First-principles data

* Hf2CN (R-3m): LAK D(E) averaged from about 0.4 eV below to about 0.4 eV above E_F 0.210 states/eV per atom
* ordered Mg2AsBr0.75Cl0.25 (R-3m): PBE (remark: doubtful: the cell and its end members may not have kept one structure) ΔE_mix vs. R-3m Mg2AsBr and R-3m Mg2AsCl 1.882 meV/atom
* CoMoSi (F-43m): PBE lattice parameter along the a axis 5.545 Å, calculated density 7.127 g/cc, mean nearest-neighbor separation 2.401 Å, mean interatomic distance between molybdenum and its 4 nearest neighbouring atoms 2.401 Å
* rock-salt ScN (Fm-3m): r2SCAN cell volume per atom 11.4 Å3/atom; vs measured: volume 10.94 Å³/atom (diffraction)
* Ti2CN (R-3m), neutral interstitial H (H_i), 28-atom cell, from the pure elements: PET-OMat-S (machine-learned potential) E_f 1.38 eV
* Bi4Sb2Te9 (C2/m): PET-OMAD-S+D3(BJ) (machine-learned potential) lowest zone-center optical phonon frequency (negative if imaginary) 33.00 cm^-1
* RbBi2 (Fd-3m), Cd substituting for Bi, 25% Cd: r2SCAN lattice parameter along the a axis 9.472 Å, mean dopant–neighbour distance over the 6 closest atoms 3.239 Å, change in average atomic volume -5.918 %
* CdMg2Se2S (Cmc21): LDA CBM effective mass 0.17 m_0
* ordered In0.5Al0.5N (1 1 0) surface (I-42d), 10.0 Å film: PBEsol E_vac − E_VBM 5.38 eV
* K2Se (I4/mmm), Se-site Cl (Cl_Se), under +1.5% of biaxial strain in the (001) plane, 1 in 8: BLYP+D3(BJ) theoretical largest energy gap near the Fermi level 1.976 eV, theoretical E_gap (HOMO-LUMO) 0.000 eV
* half-Heusler CoTiSb: r2SCAN E_f -0.68 eV atom⁻¹
* NbTaSi (P3m1): PBE lowest zone-center optical phonon frequency (negative if imaginary) 131.4 cm^-1
* ZnMnS2 (Cm), neutral antisite Zn on the Mn sublattice (Zn_Mn), 32-atom cell, from the pure elements: r2SCAN (remark: doubtful: it includes the strain energy of another functional's geometry) E_f 0.35 eV
* rutile-type CrO2 (1 0 0) surface, 4.4 Å film: PBEsol E_vac − E_F 5.78 eV
* NbTi3O8 (Cmmm), neutral Ti vacancy (site 2 of 2), 24-atom cell: PBEsol D(E) averaged from about 0.4 eV below to about 0.4 eV above E_F 0.511 states/eV per atom
* NiPtCo (P3m1), Ni-site Cu (Cu_Ni), 11.1% Cu: PBEsol lattice parameter along the a axis 2.621 Å, c lattice constant 6.216 Å, mean dopant–neighbour distance over the 12 closest atoms 2.593 Å, change in average atomic volume 0.226 %
* MoTaGe2Si2, (100) thin film, about 8 Å thick (on the ordered crystal's own axes), with Ti for the outermost Ge: SCAN E_vac − E_F 3.42 eV
* ordered HfS0.25Se1.5Te0.25 (Pm), Se-site Br (Br_Se) (site 4 of 6), 1 in 12: optB88-vdW (remark: doubtful: it includes the strain energy of another functional's geometry) substitutional energy -0.19 eV
* GaAl (C2/m), (100) surface, 14.2 Å film: PBEsol (remark: doubtful: the k-mesh, or the interpolation on it, may be too coarse) D(E) averaged from about 0.2 eV below to about 0.2 eV above E_F 0.320 states/eV per atom
* NiCoGe2 (0 1 0) surface (Pmn21), 21.3 Å film: RPBE D(E) averaged from about 0.2 eV below to about 0.2 eV above E_F 0.615 states/eV per atom
* α-WP2 (1 1 0) surface, 11.6 Å film: CHGNet 0.3.0 (machine-learned potential) surface energy σ 0.60 J/m^2
* V3NaO8 (P21/m), vanadium-site Hf (Hf_V) (5-fold site), 16.7% Hf: PBEsol total magnetization of the cell 1 Bohr magnetons, largest atomic spin magnetic moment 0.417 Bohr magnetons
* PtSnSe4, neutral vacancy on the Se sublattice (V_Se) (next to 1 Pt and 2 Sn) in a sheet, under -2% of biaxial strain in its plane, 36-atom cell, from the pure elements: LDA (remark: doubtful: it includes the strain energy of another functional's geometry) E_f 1.82 eV
* NbK3O8 (I-42m), neutral vacancy on the K sublattice (V_K) (12-fold site), 24-atom cell: PBEsol total magnetization of the cell 1 Bohr magnetons, largest atomic spin magnetic moment 0.079 Bohr magnetons